Simulation summary

Task: estimate the DFT-LDA result for Cu3VSe2S2 (Cmm2).
Answer: atomic volume 19.1 Å³/atom

Q: What does SevenNet-0 (machine-learned potential) give for B2 MnNi?
A: The atomic volume is 12.4 Å³/atom.
Experimentally, MnNi (Pm-3m) has a volume of 13.23 Å³/atom (diffraction).

Task: estimate the PET-MAD-S 1.6 (machine-learned potential) result for NbWMo2 (Cmm2).
Answer: atomic volume 16.3 Å³/atom

Q: What does MACE-MPA-0 (machine-learned potential) give for MgCdZn2O4 (Amm2)?
A: The atomic volume is 14.1 Å³/atom.

Task: estimate the GGA-PBEsol result for ordered Na<sub>0.5</sub>Li<sub>0.5</sub>Ta<sub>0.5</sub>Nb<sub>0.5</sub>O<sub>3</sub> (R3, rhombohedral).
Answer: atomic volume 11.3 Å³/atom

Q: What does PET-OMat-S (machine-learned potential) give for LiAg2 (P-3m1)?
A: The atomic volume is 16.9 Å³/atom.

Task: estimate the GGA-PBEsol result for zinc-blende InSb.
Answer: atomic volume 34.3 Å³/atom
In the lab, it shows a volume of 33.85 Å³/atom (diffraction).

Q: What does SevenNet-0+D3(BJ) (machine-learned potential) give for ZnMg<sub>2</sub>O<sub>3</sub> (Immm, orthorhombic)?
A: The atomic volume is 9.5 Å³/atom.

Q: What does PBE+D3(BJ) give for Bi<sub>2</sub>Sb<sub>4</sub>Te<sub>9</sub> (Cm, monoclinic)?
A: The atomic volume is 32.2 Å³/atom.

Q: What does SevenNet-0 (machine-learned potential) give for ordered Zn<sub>0.5</sub>Cd<sub>0.5</sub>Ge<sub>0.5</sub>Si<sub>0.5</sub>O<sub>3</sub> (R3, rhombohedral)?
A: The atomic volume is 10.6 Å³/atom.

Task: estimate the PBE+D3(BJ) result for tetragonal BiOBr (P4/nmm).
Answer: atomic volume 21.0 Å³/atom
Experimentally, BiOBr (P4/nmm) has a volume of 20.64 Å³/atom (diffraction).

Task: estimate the GGA-PBEsol result for GaAlSb2 (P-4m2).
Answer: atomic volume 28.9 Å³/atom